NbMoTe4 in P-3m1 (-1% biaxial strain in the (0001) plane) was studied in r2SCAN+rVV10, where its lattice constant a equals 3.581 Å, its lattice constant c equals 28.30 Å, its density equals 7.390 g/cm³, its mean distance to the nearest neighbour equals 2.757 Å, its shortest distance from Te to its first shell of neighbours equals 2.729 Å and its longest distance from Te to its first shell of neighbours equals 2.784 Å.
AlGa₇Se₆Te₂ in P3m1, No. 156 (-1% uniaxial strain along [1-100]) was studied in r2SCAN+D3(BJ), where its lattice constant a equals 3.810 Å, its lattice constant c equals 32.63 Å, its density equals 5.005 g/cm³, its mean distance to the nearest neighbour equals 2.468 Å, its shortest distance from Te to its first shell of neighbours equals 2.593 Å and its longest distance from Te to its first shell of neighbours equals 2.600 Å.
Within DFT (PBEsol), Ge₅SSe₃Te in R3m, No. 160 (at 2 GPa) is found to have a lattice constant a of 3.910 Å, a lattice constant c of 48.46 Å, a density of 5.900 g/cm³, a mean distance to the nearest neighbour of 2.676 Å, a shortest distance from S to its first shell of neighbours of 2.585 Å and a longest distance from S to its first shell of neighbours of 2.808 Å.
Within rev-vdW-DF2, the molybdenum rhenium sulfide MoReS₄ in P6̄m2, No. 187 is found to have a lattice constant a of 3.175 Å, a lattice constant c of 12.14 Å, a density of 6.428 g/cm³ and a mean distance to the nearest neighbour of 2.408 Å.
Within r2SCAN meta-GGA, the indium gallium telluride In₅GaTe₈ in I4̄, No. 82 is found to have a lattice constant a of 10.17 Å, a lattice constant c of 9.007 Å, a density of 5.936 g/cm³, a mean distance to the nearest neighbour of 2.818 Å, a shortest distance from In to its first shell of neighbours of 2.838 Å and a longest distance from In to its first shell of neighbours of 3.245 Å.
As measured, GeSe3 (amorphous) has a density of 4.355 g/cm³ (293 K). Within r2SCAN+rVV10, GeSe₃ in P2₁/m, No. 11 is found to have a lattice constant a of 5.649 Å, a lattice constant b of 3.914 Å, a lattice constant c of 9.348 Å, a density of 5.199 g/cm³, a mean distance to the nearest neighbour of 2.405 Å and a β of the conventional cell of 106.9 °.
Hg₄STe₃ in P4̄3m, No. 215 was studied in r2SCAN meta-GGA, where its lattice constant a equals 6.421 Å, its density equals 7.634 g/cm³, its mean distance to the nearest neighbour equals 2.706 Å, its shortest distance from S to its first shell of neighbours equals 2.628 Å and its longest distance from S to its first shell of neighbours equals 2.628 Å.
In experiments on H8NC3Cl (P21/c), a = 5.255 Å (single crystal, 293 K, single-crystal X-ray diffraction, on the paper's own axes). H₈NC₃Cl in P2₁/c, No. 14 (+1.2% uniaxial strain along [010]) was studied in r2SCAN meta-GGA, where its lattice constant a equals 5.240 Å, its lattice constant b equals 15.15 Å, its lattice constant c equals 7.497 Å, its density equals 1.252 g/cm³, its mean distance to the nearest neighbour equals 1.157 Å and its shortest distance from H to its first shell of neighbours equals 1.039 Å.